Calculated properties

1. vanadium hafnium tantalum oxide (VHf2TaO8) (Cmm2, No. 35): SevenNet-0 (machine-learned potential) arithmetic mean of the Voigt and Reuss shear moduli 47.67 GPa, Hill-averaged Young's modulus 132.0 GPa, VRH Poisson's ratio 0.384, longitudinal sound velocity vl (polycrystalline) 5.580 km/s, S-wave velocity of the polycrystalline material 2.421 km/s, θD from elastic constants 353.7 K
2. intermetallic W2Re (Fmmm, No. 69), (001)-plane biaxial strain: +2%: GGA-PBE electronic DOS in a window of about ±0.2 eV centered on the Fermi energy 0.780 states/eV per atom, ⟨vF⟩ 6.509 10⁵ m/s
3. intermetallic AuNiPdSn (P3m1, No. 156), (11-20)-plane biaxial strain: -1%: PET-OMat-S (machine-learned potential) strain energy per atom 1.096 meV per atom, mean in-plane stress (negative in compression) -0.981 GPa
4. titanium ruthenium aluminum oxide (Ti2RuAlO6) (C2/m, No. 12), at a pressure of 12 GPa: GGA-PBE computed band gap 0.00 eV
5. Li8SiGeO8 (Amm2, No. 38), -1.6% strain applied along the [010] axis: PET-OMAD-S (machine-learned potential) strain energy per atom 1.088 meV per atom, stress along the uniaxial loading direction (positive for tension) -2.323 GPa
6. wurtzite GaAs (P63mc): PW91 computed minimum direct band gap 0.157 eV [observed: GaAs (F-43m): band gap 1.43 eV (bulk)]
7. V2H (I41/amd), +1% biaxial strain in the (100) plane: GGA-PBE lattice constant c 6.761 angstrom, D_calc 5.837 g/cm³, nearest-neighbor distance averaged over all atoms 1.817 angstrom, shortest H–neighbor distance in the first coordination shell 1.816 angstrom, maximum first-shell bond length around hydrogen 1.818 angstrom, lattice strain Δd/d0 of the (100) planes -0.830 % [observed: unstrained V2H (β1, tetragonal, I41/amd): a = 6.001, c = 6.619 Å]
8. TiHgO2Cl2 (Pmm2, No. 25): MS2 (remark: doubtful: it includes the strain energy of another functional's geometry) E_f -1.65 eV per atom
9. ordered Ge0.5Si2.5N4 (I-4, No. 82): GGA-PBEsol length of lattice vector a 6.496 angstrom, lattice constant c 6.543 angstrom, D_calc 3.910 g/cm³, nearest-neighbor distance averaged over all atoms 1.749 angstrom
10. brownmillerite In2Sr2O5 (Ima2, No. 46), +0.8% strain applied along the [100] axis: r²SCAN maximum first-shell bond length around strontium 2.817 angstrom, mean lateral strain ε_lat -0.265 %
11. zinc-blende GaN (F-43m, No. 216), (110)-plane biaxial strain: +2.4%: GFN1-xTB (tight binding) volume 13.3 Å³ per atom [observed: unstrained GaN (P63mc): volume 11.52 Å³/atom (diffraction)]
12. cubic RuCaO3: r²SCAN (remark: not the ground state) net magnetic moment μ 0.42 μ_B/atom